[DFT-HSE06] GeSi2H4 (P21/c, monoclinic): theoretical electronic band gap = 2.55 eV
[DFT-HSE06] Ti3Ni2Sn3 (P3m1): theoretical electronic band gap = 0.00 eV
[r²SCAN+rVV10] zinc monoantimonide (ZnSb) (P63/mmc, hexagonal): theoretical electronic band gap = 0.00 eV [measured: ZnSb (Pbca): band gap 0.5 eV (298 K)]
[DD-r²SCANH with spin-orbit coupling] Li2GeSe3 (Amm2, orthorhombic): theoretical electronic band gap = 1.84 eV
[an optimally tuned hybrid with spin-orbit coupling] Y2Ti3O9 (P212121, orthorhombic): theoretical electronic band gap = 4.65 eV
[vdW-DF3-opt2] Li4Bi2O (I4/mmm, tetragonal): theoretical electronic band gap = 0.00 eV
[DFT-HSE06] Si3F10 (Pm, monoclinic): theoretical electronic band gap = 3.13 eV
[DFT-HSE06] rhombohedral diarsenic tritelluride: theoretical electronic band gap = 0.52 eV [measured: As2Te3 (alpha, monoclinic, C2/m): band gap 0.46 eV]
[DD-r²SCANH with spin-orbit coupling] In2TeSe4 (I4/m, tetragonal): theoretical electronic band gap = 2.18 eV
[r²SCAN+rVV10] CH2BN (Pmm2, orthorhombic): theoretical electronic band gap = 5.17 eV
[DD-r²SCANH with spin-orbit coupling] NaTaO3 (R3c): theoretical electronic band gap = 5.08 eV [measured: NaTaO3 (phase not stated): band gap 4.0 eV (powder, NiO-loaded photocatalyst)]
[DFT-HSE06] cubic ceric oxide: theoretical electronic band gap = 3.52 eV [measured: band gap 3.2 eV (bulk)]